## HfNI (space group R-3m)
optB88-vdW results
remark: without LO-TO splitting
ω_max(Γ): 598 cm^-1

## hexagonal BaReO3 (space group P6_3/mmc)
SevenNet-l3i5 (machine-learned potential) results
remark: doubtful: it relaxed to a cell whose proportions differ from the given one's by over 8%; without LO-TO splitting
ω_max(Γ): 678 cm^-1

## trigonal WNb2 (space group P-3m1), ε_biax = +1% in the (0001) plane
PBE results
remark: without LO-TO splitting
ω_max(Γ): 212 cm^-1

## tetragonal Bi2O2Se (space group I4/mmm)
CHGNet 0.3.0 (machine-learned potential) results
remark: without LO-TO splitting
ω_max(Γ): 378 cm^-1

## Sr2GeReO6 (space group P-3m1)
PBEsol results
remark: not the ground state; without LO-TO splitting
ω_max(Γ): 647 cm^-1

## hexagonal MgHfSi (space group P6_3/mmc)
MACE-MPA-0 (machine-learned potential) results
remark: without LO-TO splitting
ω_max(Γ): 401 cm^-1

## HfCrN2 (space group P-6m2)
SevenNet-l3i5 (machine-learned potential) results
remark: without LO-TO splitting
ω_max(Γ): 657 cm^-1

## orthorhombic Ga3AlN2P2 (space group Cmm2), ε_biax = +2.4% in the (001) plane
MACE-MPA-0 (machine-learned potential) results
remark: without LO-TO splitting
ω_max(Γ): 435 cm^-1

## tetragonal NaLaHf2O6 (space group I-42m)
MACE-MPA-0 (machine-learned potential) results
remark: without LO-TO splitting
ω_max(Γ): 781 cm^-1

## Li2SnMoO6 (space group R-3), -1.5% biaxial strain in the (0001) plane
LDA results
remark: without LO-TO splitting
ω_max(Γ): 857 cm^-1

## tetragonal TaRuCo2 (space group P4/mmm)
PET-OMat-S (machine-learned potential) results
remark: without LO-TO splitting
ω_max(Γ): 232 cm^-1

## monoclinic Te2SiO6 (space group P2_1/c)
MACE-MPA-0 (machine-learned potential) results
remark: without LO-TO splitting
ω_max(Γ): 739 cm^-1

## SnSi3 (space group P3m1), at 2 GPa
PBEsol results
remark: without LO-TO splitting
ω_max(Γ): 471 cm^-1

## 2H-AlN, ε_biax = +0.5% in the (10-10) plane
PBE results
remark: without LO-TO splitting
ω_max(Γ): 701 cm^-1
expt.: AlN (F-43m): highest zone-centre phonon = 646 cm⁻¹ (film, infrared spectroscopic ellipsometry)

## cubic HgO (space group F-43m)
MACE-MPA-0 (machine-learned potential) results
remark: without LO-TO splitting
ω_max(Γ): 166 cm^-1

## monoclinic WMoS2Se2 (space group Pm), (001) plane strained biaxially by -4.5%, remaining dimensions unchanged
GFN1-xTB (tight binding) results
remark: without LO-TO splitting
ω_max(Γ): 419 cm^-1

## Sr2PtTeO6 (space group I4/m)
SevenNet-l3i5 (machine-learned potential) results
remark: without LO-TO splitting
ω_max(Γ): 470 cm^-1

## monoclinic CdHgZn2Te4 (space group Cm)
PET-MAD-S 1.6 (machine-learned potential) results
remark: without LO-TO splitting
ω_max(Γ): 175 cm^-1

## 3C-GaP
PBE results
remark: without LO-TO splitting
ω_max(Γ): 344 cm^-1
expt.: highest zone-centre phonon = 367 cm⁻¹ (zinc blende, Raman spectroscopy)

## hexagonal Pb6S5Se (space group P-6m2)
PBEsol results
remark: without LO-TO splitting
ω_max(Γ): 229 cm^-1

## WO3 (space group Pm-3m)
PET-OMat-S (machine-learned potential) results
remark: without LO-TO splitting
ω_max(Γ): 621 cm^-1

## SiGe (space group P3m1)
PBEsol results
remark: without LO-TO splitting
ω_max(Γ): 481 cm^-1
expt.: Si0.5Ge0.5 (diamond-type random alloy, Fd-3m): highest zone-centre phonon = 490 cm⁻¹ (film, 300 K, Raman scattering)

## rutile MgF2 (space group P4_2/mnm)
PBEsol results
remark: without LO-TO splitting
ω_max(Γ): 507 cm^-1
expt.: highest zone-centre phonon = 515 cm⁻¹ (polarized Raman scattering at room temperature)

## cubic ZrCd2 (space group Fd-3m)
PET-OMat-S (machine-learned potential) results
remark: without LO-TO splitting
ω_max(Γ): 237 cm^-1